First-principles data

Within MACE-MPA-0 (machine-learned potential), LuInGa2O6 (space group P-3m1) is found to have a formation energy per atom of -2.41 eV/atom.
wolframite-type ScNbO4 (space group P2/c) was studied in HSEsol, where its calculated minimum direct band gap equals 5.150 eV. Experiment gives it a band gap of 4.8 eV (monoclinic wolframite-type, powder, UV-vis diffuse reflectance).
cubic BaFeO3 (space group Pm-3m, cubic) (+0.75% shear strain between [001] and [110]) was studied in MACE-MPA-0 (machine-learned potential), where its ΔE vs. the undeformed cell equals 0.186 meV atom⁻¹ and its shear stress component equals 0.608 GPa.
Within MACE-MPA-0 (machine-learned potential), cubic ordered Si0.375Ge0.625 (space group P-43m, cubic) is found to have a bulk modulus of 76 GPa.
Sr5Ag4Al (space group P4/mmm) was studied in SevenNet-l3i5 (machine-learned potential), where its formation energy per atom equals -0.25 eV/atom.
trigonal Cd3SSeTe (space group P3m1, trigonal) (+1.5% biaxial strain in the (0001) plane) was studied in PBEsol (remark: doubtful: the gap is so narrow that the bands may be crossed or inverted), where its calculated minimum direct band gap equals 0.034 eV.
Within PBE+D3(BJ), hexagonal TaMoN2Br2 (space group P-6m2, hexagonal) (on the lattice of TaMoN2I2) is found to have an average nearest-neighbor distance ⟨dNN⟩ of 2.381 Å and an average Br-site bond length (3 nearest neighbors) of 2.644 Å.
tetragonal Hf2ZrNbO8 (space group I-42m, tetragonal) was studied in MACE-MPA-0 (machine-learned potential), where its lowest zone-centre optic mode frequency (negative when imaginary) equals 79.47 cm^-1.
orthorhombic ScGaAlN3 (space group Imm2, orthorhombic) was studied in PBE, where its reciprocal of the direction-averaged inverse hole effective mass equals 0.488 m_0.
BiSbSe3 (space group R3m) was studied in PBEsol, where its a-axis lattice constant equals 4.056 Å, its length of lattice vector c equals 27.00 Å, its ρ_calc equals 7.350 g cm⁻³ and its average nearest-neighbor distance ⟨dNN⟩ equals 2.849 Å.
rhombohedral HfWCSi (space group R3m, rhombohedral) was studied in PBEsol, where its volume equals 14.0 Å^3/atom.
GaB2N2P (space group P3m1) was studied in r2SCAN, where its average electron effective mass equals 0.31 m_0.
SrCuOSe (space group Cmcm) was studied in PBEsol (remark: without LO-TO splitting), where its top zone-centre optical mode equals 524 cm^-1.
TaTi3Si2Ge2 (space group Pmmm) was studied in MACE-MPA-0 (machine-learned potential) (remark: without LO-TO splitting), where its top zone-centre optical mode equals 330 cm^-1.
rocksalt cadmium(II) telluride (space group Fm-3m, cubic) was studied in LDA, where its volume equals 25.9 Å^3/atom. Experiment gives CdTe (F-43m) a volume of 34.01 Å³/atom (diffraction).
orthorhombic CoAgCu (space group Imm2, orthorhombic) (at 3 GPa) was studied in PBEsol, where its maximum first-shell bond length around silver equals 2.641 Å and its volume strain εV equals -1.841 %.
Within PBE, monoclinic In6AlN2As5 (space group Cm, monoclinic) is found to have a formation energy per atom of -0.13 eV/atom.
Within LDA, TiCr3O6 (space group R3) (+4.5% shear strain between [1-100] and [0001]) is found to have a net magnetic moment μ of 0.20 μB per atom.
tetragonal ordered CsSnBr0.5Cl2.5 (space group I4/mmm, tetragonal) was studied in SevenNet-0 (machine-learned potential), where its lowest zone-centre optic mode frequency (negative when imaginary) equals -56.64 cm^-1.
Within r²SCAN+rVV10, hexagonal WReS2Se2 (space group P-6m2, hexagonal) is found to have a density of states within about 0.2 eV of the Fermi energy of 0.306 states/eV per atom, a spin polarisation in the vicinity of the Fermi level of 62.20 % and a highest spin magnetic moment among all atomic sites of 0.723 μB.
Within mBJ, rhombohedral ordered Sn0.2Si0.8C (space group R3m, rhombohedral) is found to have an average electron effective mass of 0.40 m_0.
rhombohedral HfSnO4 (space group R-3m, rhombohedral) (at 20 GPa) was studied in PW91, where its calculated minimum direct band gap equals 3.143 eV.
Within PBEsol, AgSbSe2 (space group R-3m) is found to have a ρ_calc of 7.059 g cm⁻³, an average nearest-neighbor distance ⟨dNN⟩ of 2.815 Å, an a-axis lattice constant of 4.070 Å, a length of lattice vector c of 19.07 Å and an average Sb-site bond length (6 nearest neighbors) of 2.882 Å. In the lab, it shows a density of 6.6 g/cm³ (rhombohedral).
orthorhombic La2CdPb (space group Amm2, orthorhombic) was studied in PET-OMat-S (machine-learned potential), where its volume equals 33.3 Å^3/atom.
trigonal PdTeSe (space group P3m1, trigonal) (-1.5% biaxial strain in the (0001) plane) was studied in PBE+D3(BJ), where its a-axis lattice constant equals 3.847 Å, its length of lattice vector c equals 4.958 Å, its ρ_calc equals 8.179 g cm⁻³, its average nearest-neighbor distance ⟨dNN⟩ equals 2.602 Å, its smallest first-neighbour distance of palladium equals 2.575 Å and its maximum first-shell bond length around palladium equals 2.656 Å.
cubic ScGe2TaO6 (space group Fm-3m, cubic) (at 4.5 GPa) was studied in HSE06, where its calculated minimum direct band gap equals 2.863 eV.
Within PBEsol, cubic Mn3Ga (space group Pm-3n, cubic) is found to have a volume of 11.2 Å^3/atom.
Within LDA, a 2D sheet of CrGeTe3 (CGT) (on the lattice of CrSiTe3) is found to have a net magnetic moment μ of 0.60 μB per atom.
A 2D sheet of MoSeTe (+1.5% uniaxial strain in its plane, at right angles to a shortest lattice vector, other dimensions held) was studied in Stillinger-Weber (force field) (remark: without LO-TO splitting), where its top zone-centre optical mode equals 379 cm^-1.
Within PBE+U, CsK2CrF6 (space group Fm-3m) is found to have a highest spin magnetic moment among all atomic sites of 2.920 μB.
epsilon-elemental iron was studied in PBEsol, where its bulk modulus equals 325 GPa. Experimentally, Fe (Im-3m) has a bulk modulus of 168.3 GPa (300 K).
hexagonal BaSb2 (space group P6/mmm, hexagonal) was studied in PET-MAD-S 1.6 (machine-learned potential), where its Voigt–Reuss–Hill shear modulus equals 11.82 GPa, its modulus of elasticity (Hill average) equals 31.88 GPa, its elastic modulus C11 equals 69.05 GPa, its elastic modulus C12 equals 52.32 GPa, its elastic modulus C13 equals 10.58 GPa and its elastic modulus C33 equals 51.03 GPa.